- CrTiCN (space group P4/mmm, tetragonal): LAK (remark: doubtful: it includes the strain energy of another functional's geometry) formation energy -0.8 eV/atom
- BiSbI6, two-dimensional (2D) nanosheet, uniaxially strained by -1% along a shortest lattice vector: DFT (PBE) mean distance to the nearest neighbour 3.066 Å, height between the outermost atoms 3.622 Å, shortest distance from I to its first shell of neighbours 3.058 Å, longest distance from I to its first shell of neighbours 3.119 Å, transverse strain in the plane 0.342 %
- TaAs (tantalum arsenide) (space group I41md, tetragonal): DFT (PBEsol) lowest optical phonon at the zone centre (negative if imaginary) 125.2 cm⁻¹
- Fe2Rh3In (space group P-3m1), +0.5% biaxial strain in the (11-20) plane: PET-OMat-S (machine-learned potential) volume 15 Å³/atom
- CuN2 (space group Cmcm, orthorhombic), 20 GPa: rev-vdW-DF2 lattice constant a 2.942 Å, lattice constant b 9.314 Å, lattice constant c 3.599 Å, density 6.167 g/cm³, mean distance to the nearest neighbour 1.865 Å, mean distance from the N site to its 4 nearest neighbours 1.894 Å
- Ge3Si5 (space group Cm), -1.5% uniaxial strain along [100]: Tersoff (force field) volume 21 Å³/atom
- FeMo2 (space group P-3m1), P-3m1 order with 67% unlike pairs: EAM (force field) volume 14 Å³/atom
- Cu2InAlO4 (space group P-3m1, trigonal), biaxial ε_∥ = -1%, (10-10) plane: PET-OMAD-S+D3(BJ) (machine-learned potential) lowest optical phonon at the zone centre (negative if imaginary) 31.02 cm⁻¹
- TaCo (space group Pm-3m): r2SCAN meta-GGA (remark: not the ground state) density of states within about 0.2 eV of the Fermi level 0.297 states/eV per atom, mean Fermi velocity 4.812 10⁵ m/s, spin polarisation near the Fermi level 33.36 %, largest spin moment on one atom 1.669 μB
- TaNbCN (space group P3m1), -2.4% biaxial strain in the (10-10) plane: DFT (PBEsol) lattice constant c 5.717 Å, density 9.454 g/cm³, mean distance to the nearest neighbour 2.015 Å, shortest distance from N to its first shell of neighbours 2.022 Å, longest distance from N to its first shell of neighbours 2.071 Å, strain normal to the (10-10) plane 3.924 %
- Pb2FeTaO6 (space group P4/mmm), +5.4% shear strain between [110] and [001]: AM05 (remark: not the ground state) density of states within about 0.2 eV of the Fermi level 0.287 states/eV per atom, spin polarisation near the Fermi level -44.39 %, largest spin moment on one atom 3.120 μB [measured: unstrained Pb2FeTaO6 (alloy, R3m): ordered moment 3.08 μB (for Fe, 10 K, neutron powder diffraction)]
- LaFeAl2O6 (space group P4/mmm, tetragonal): MACE-MPA-0 (machine-learned potential) (remark: without LO-TO splitting) highest zone-center phonon 791 cm-1
- WTeO6 (space group P4mm): PET-OMAD-S (machine-learned potential) volume 14 Å³/atom
- GaAl2As3 (space group Cm, monoclinic), 39% unlike-species pairs, Cm ordering: MACE-MPA-0 (machine-learned potential) shear modulus (Hill average) 34.61 GPa, Young's modulus (Hill average) 90.46 GPa, Poisson's ratio (Hill average) 0.307, Vickers hardness (empirical estimate) 5.227 GPa, longitudinal speed of sound in a polycrystal 5.497 km/s, transverse speed of sound in a polycrystal 2.903 km/s
- LaAuCdCu (space group F-43m, cubic): SevenNet-l3i5 (machine-learned potential) (remark: without LO-TO splitting) highest zone-center phonon 114 cm-1
- ScTaN2 (space group P63/mmc), +1.5% shear strain between [11-20] and [0001]: MACE-MPA-0 (machine-learned potential) energy relative to the unstrained cell 1.422 meV/atom, shear stress 2.800 GPa
- Tl3AsS3 (space group R3m), +2% biaxial strain in the (11-20) plane, other dimensions held: rSCAN calculated band gap 1.2 eV
- ZnGeN2 (zinc germanium nitride) (space group R-3m, rhombohedral): DFT (PBEsol) hole mass (harmonic mean over directions) 0.623 m_e, shear modulus (Hill average) 102.5 GPa, Young's modulus (Hill average) 265.5 GPa, elastic constant C11 444.5 GPa, elastic constant C12 128.6 GPa
- PbMoS2Se2 (space group Cm, monoclinic): DFT (PBE) (remark: doubtful: it includes the strain energy of another functional's geometry) formation energy -0.3 eV/atom
- PbSiCSn (space group R3m, rhombohedral), 3 GPa: DFT-LDA volume 19 Å³/atom
- Ge3Si2 (space group R-3m, rhombohedral), biaxial ε_∥ = -2.4%, (0001) plane: Tersoff (force field) volume 21 Å³/atom
- InAuB2C2 (space group P-3m1, trigonal): DFT (PBE) density of states within about 0.2 eV of the Fermi level 0.361 states/eV per atom
- SnGe (space group Pmma), +2.25% shear strain between [100] and [010]: PET-OMAD-S (machine-learned potential) lowest optical phonon at the zone centre (negative if imaginary) 45.00 cm⁻¹
- CsOs2O6 (space group Fd-3m), at 12 GPa: rev-vdW-DF2 volume 14 Å³/atom
- Fe2NO5 (space group I41/amd, tetragonal): DFT (PBE) density of states within about 0.4 eV of the Fermi level 0.132 states/eV per atom, largest spin moment on one atom 3.773 μB
- BaCaZr2O6 (space group P4/mmm, tetragonal): DFT (PBEsol) electron effective mass 0.47 m_e
- HfZrTiN3 (space group P3m1, trigonal), biaxial ε_∥ = -1.6%, (0001) plane: MACE-MPA-0 (machine-learned potential) volume 11 Å³/atom
- Mg3ZnO4 (space group Pm-3m): DFT (PBEsol) shear modulus (Hill average) 110.1 GPa, Young's modulus (Hill average) 270.2 GPa, energy relative to the R-3m structure -5.01 meV/atom
- AgAlOSe (space group Pmm2), at 1.5 GPa: PBE+D3(BJ) mean Fermi velocity 5.378 10⁵ m/s
- CrTi2VC4 (space group C2/m, monoclinic), biaxial ε_∥ = +1.6%, (100) plane: r2SCAN meta-GGA density of states within about 0.2 eV of the Fermi level 0.491 states/eV per atom, energy relative to the unstrained cell 9.009 meV/atom, mean in-plane stress, positive in tension 9.454 GPa
- Sn2PbSi (space group R3m, rhombohedral): TPSS density of states within about 0.2 eV of the Fermi level 0.167 states/eV per atom, mean Fermi velocity 5.977 10⁵ m/s
- η2-AlCu (space group C2/m), -2.4% biaxial strain in the (001) plane: PET-OMat-S (machine-learned potential) volume 14 Å³/atom [measured: unstrained AlCu (C2/m): volume 14.03 Å³/atom (diffraction)]